Simulation summary

At the HSE12s level, Rh5Cu2 in Immm (-2.4% uniaxial strain along [001]) shows a computed bandgap of 0.0 eV.

At the rev-vdW-DF2 level, S2Se2TiW in P-6m2, hexagonal (under biaxial strain of +1.2% in the (0001) plane) shows a ΔE vs. the undeformed cell of 3.557 meV/atom and a mean in-plane stress (negative in compression) of 2.414 GPa.

At the DFT-PBEsol level, OZr3 in P6322, hexagonal (under biaxial strain of -1.5% in the (11-20) plane) shows a computed bandgap of 0.0 eV.

Measurements on C4H7BrINS2 (Cc) at ambient pressure find a volume of 14.56 Å³/atom (293 K, diffraction). According to r2SCAN+D3(BJ), C4H7BrINS2 in Cc, monoclinic (at 6 GPa) has an atomic volume of 11 Å^3/atom.